First-principles data

We ran DFT (r2SCAN) on MgTiNi2Sb2 [R3m] and found that its magnetic moment is 0.00 μB per atom.
We ran r2SCAN0 on Y$_2$TlF$_7$ [Cmmm, No. 65] and found that its mean atomic volume is 17.1 Å^3/atom.
We ran r2SCAN+rVV10 on MgRb$_2$Sb$_4$O$_{12}$ [C2/m, No. 12] and found that its density ρ is 4.60 g cm⁻³ and its crystal binding energy relative to isolated atoms is 4.43 eV per atom.
We ran r2SCAN+rVV10 on ScI$_3$ [R$\bar{3}$, No. 148] and found that its magnetic moment is 0.00 μB per atom.
When Ru$_2$B$_3$ [P6$_3$/mmc, No. 194] is calculated with DFT (r2SCAN), the shear elastic modulus is 190 GPa and the Young's modulus E is 475 GPa.
When TcO(SO4)·H2O [C2] is calculated with DFT (r2SCAN), the density ρ is 3.30 g cm⁻³ and the crystal binding energy relative to isolated atoms is 4.44 eV per atom.
When orthorhombic BeSiN$_2$ [Pna2$_1$, No. 33] is calculated with r2SCAN+rVV10, the mean atomic volume is 8.3 Å^3/atom. As measured, it has a volume of 8.36 Å³/atom (diffraction).
We ran r2SCAN+U on epsilon-FeO$_2$H [Pmn2$_1$, No. 31] and found that its density ρ is 4.43 g cm⁻³ and its E$_{hull}$ (compound itself excluded from the hull) is 6 meV atom⁻¹. As measured, FeO2H (orthorhombic) has a density of 4.26 g/cm³ (298 K).
When CsPbO$_4$C [P1, No. 1] is calculated with DFT (r2SCAN), the calculated smallest direct gap is 2.52 eV.
When Ga$_4$ZnCuS$_8$ [P1, No. 1] is calculated with DFT (r2SCAN) (remark: the magnetic order is undecided), the magnetic moment is 0.00 μB per atom.
When BeK$_4$P$_2$ [I4/mmm, No. 139] is calculated with r2SCAN+rVV10, the formation energy from the elements is -0.41 eV per atom.
When UNI [P4/nmm] is calculated with r2SCAN+rVV10 (remark: the magnetic order is undecided), the magnetic moment is 0.67 μB per atom.
We ran r2SCAN+rVV10 on GaBe$_2$AsTe$_2$ [P3m1, No. 156] and found that its magnetic moment is 0.00 μB per atom.
When Na$_3$Cs$_5$Br$_8$ [Pmmm, No. 47] is calculated with r2SCAN+rVV10, the mean atomic volume is 37.7 Å^3/atom.
When Au$_2$CuCs$_3$Sb$_2$ [C2/m, No. 12] is calculated with DFT (r2SCAN), the magnetic moment is 0.00 μB per atom.
We ran hybrid DFT (HSE06) on ZnPbOF$_2$ [Cmcm, No. 63] and found that its calculated smallest direct gap is 4.03 eV.
When alpha-MoO3 [Pnma] (compare: structure) is calculated with BEEF-vdW (remark: relaxed again to a b axis 13% longer than its try's), the formation energy calculated with the BEEF-vdW functional is -1.913 eV per atom, the standard deviation σ$_{BEEF}$ of the formation energy E$_f$ is 0.222 eV per atom, the standard deviation σ of ΔE vs. the lower-energy crystal structure in the trial report is 6 meV atom⁻¹ and the ensemble probability of being more stable than the lower-energy structure reported in its trial is 2 %. Experimentally, it has a formation enthalpy of -756.1 kJ/mol (298 K).
We ran DFT (r2SCAN) on Pd$_2$RhCe [P4/mmm, No. 123] and found that its shear elastic modulus is 54 GPa and its Young's modulus E is 145 GPa.
When MnAl2O5 [C2/m] is calculated with r2SCAN+U, the shear elastic modulus is 103 GPa and the Young's modulus E is 253 GPa.
When Ag$_2$Cs$_3$O$_4$ [Cmcm, No. 63] (compare: mixture) is calculated with PBE against the same mixture, the E(compound) − E(competing-phase mixture) in DFT-PBE is 33 meV atom⁻¹.
When PdMnTl$_2$F$_6$ [P4/mmm, No. 123] is calculated with r2SCAN+U, the density ρ is 7.31 g cm⁻³ and the E$_{hull}$ (compound itself excluded from the hull) is 20 meV atom⁻¹.
When TiBeRbF$_7$ [P3, No. 143] is calculated with r2SCAN+U, the magnetic moment is 0.00 μB per atom.
We ran DFT (r2SCAN) on Ni4Zn [I4/m] and found that its density ρ is 9.13 g cm⁻³, its E$_{hull}$ (compound itself excluded from the hull) is 19 meV atom⁻¹, its crystal binding energy relative to isolated atoms is 4.10 eV per atom and its N(E$_F$) is 0.80 per eV per atom.
When IrLiK$_3$O$_4$ [C2/c, No. 15] is calculated with DFT (r2SCAN), the formation energy from the elements is -1.51 eV per atom.